Hf2Ti3ZrN6 (P-3m1) was studied in HSE, where its theoretical energy band gap equals 0.00 eV. Within r²SCAN, MoW3 (Immm) (on the lattice of TaW3) is found to have a theoretical energy band gap of 0.00 eV. Mg3Cd4S5Se2 (#160) (at the lattice parameters of Mg3Zn4S5Se2) was studied in r²SCAN+D4+SOC, where its theoretical energy band gap equals 2.34 eV. TaV2Si6 (#21) (at the lattice parameters of TaNb2Si6) was studied in HSE, where its theoretical energy band gap equals 0.00 eV. Within r²SCAN, Rb2PdSSe (#44) is found to have a theoretical energy band gap of 1.20 eV. Within GGA-PBEsol, TaNbCo6Al4 (#139) (-2.25% equibiaxial strain in (001)) is found to have a theoretical energy band gap of 0.00 eV. Ti2FeH2 (#139) was studied in LDA, where its theoretical energy band gap equals 0.00 eV. TaV2MoO6 (#146) (at a pressure of 7.5 GPa) was studied in PBEsol+DMFT, where its theoretical energy band gap equals 0.00 eV. Within HSE, Ti2GeO6 (#162) is found to have a theoretical energy band gap of 2.84 eV. Within N12-SX, NbRhSn (#216) is found to have a theoretical energy band gap of 1.50 eV. When Lu2S3 (R-3c) is measured, the band gap is 3.44 eV (295 K, optical absorption edge). Lu2S3 (R-3) was studied in LDA, where its theoretical energy band gap equals 2.02 eV. Within GW (G0W0 from HSE06), Sr4HfGe3O12 (#2) (at the lattice parameters of Ca4HfGe3O12) is found to have a theoretical energy band gap of 5.84 eV. Within HSE, Pb5C2Ge3 (Cm) is found to have a theoretical energy band gap of 0.00 eV. Ti6PtIn (#200) was studied in MS-B86bl, where its theoretical energy band gap equals 0.00 eV. Within r²SCAN+SOC, Cd4ZnSeTe4 (#119) (-2.25% equibiaxial strain in (001)) is found to have a theoretical energy band gap of 0.80 eV. KMgCuS2 (#13) (shear strain of +1.5% between the [001] and [010] directions) was studied in DD-RSH-CAM, where its theoretical energy band gap equals 4.89 eV. Ta2ZrV2N5 (P3m1) was studied in WC, where its theoretical energy band gap equals 0.00 eV. RbHO (#36) was studied in GW (G0W0 from HSE06), where its theoretical energy band gap equals 6.75 eV. Within HISS, Zr2VCr (#166) is found to have a theoretical energy band gap of 0.00 eV. Within HSE, Li2TlAlSe2S2 (#5) is found to have a theoretical energy band gap of 2.09 eV. Fr2RhF5 (#123) (-2% equibiaxial strain in (001)) was studied in r²SCAN, where its theoretical energy band gap equals 0.59 eV. VNi5 (#12) ([001] axis strained uniaxially by +1.5%) was studied in HSE, where its theoretical energy band gap equals 0.00 eV. HfTi2GeC4 (#156) was studied in HSE, where its theoretical energy band gap equals 1.44 eV. MgZrIrCo (#216) (-1.5% equibiaxial strain in (110)) was studied in HSE12, where its theoretical energy band gap equals 0.00 eV. Within HSE, RuAlCl6 (#166) (remark: not the ground state) is found to have a theoretical energy band gap of 2.22 eV. Within DD-r²SCANH, Na5CuO2Te (P4/mmm) is found to have a theoretical energy band gap of 3.51 eV. Measurements on RbYS2 (R-3m) find a band gap of 4.04 eV (doped, band edge in photoluminescence excitation). RbYS2 (R-3m) was studied in WC, where its theoretical energy band gap equals 2.21 eV. MoRu4Co (#146) (+1.6% equibiaxial strain in (0001), other strain components zero) was studied in GGA-PBEsol, where its theoretical energy band gap equals 0.00 eV. Within LDA, Zr2PdGe (#123) is found to have a theoretical energy band gap of 0.00 eV. When unstrained ScB2 (P6/mmm) is measured, the band gap is 0 eV (a metal, no gap). Within LDA, AlB2-type scandium diboride (#191) (+3% axial strain along [0001] at fixed cross-section) is found to have a theoretical energy band gap of 0.00 eV. LaAgCdP2 (#156) was studied in DD-r²SCANH, where its theoretical energy band gap equals 1.29 eV. Within HSE, TiAgZnSn (#99) is found to have a theoretical energy band gap of 0.00 eV.